DFT results

## Mg<sub>6</sub>Bi<sub>2</sub>N (space group No. 225)
DFT-r2SCAN results
ρ: 5.212 g/cm³
average nearest-neighbour interatomic distance: 2.410 Å
a-axis lattice constant: 9.030 Å
average distance from the Bi site to its 12 nearest neighbors: 3.193 Å

## L10 FePt (space group P4/mmm), +2% uniaxial strain along [100]
r²SCAN-L results
near-Fermi-level density of states (DOS, window half-width ≈ 0.2 eV): 0.681 states/eV per atom
average Fermi velocity: 4.847 10⁵ m/s
spin polarization near E<sub>F</sub>: -50.09 %
maximum spin magnetic moment on a single atom: 3.049 μB
strain-induced change in total energy: 3.824 meV per atom
applied uniaxial stress (σ > 0 for tension): 5.120 GPa
observed: FePt (P4/mmm): ordered moment = 2.8 μB (for Fe, by neutron diffraction, on a bulk sample)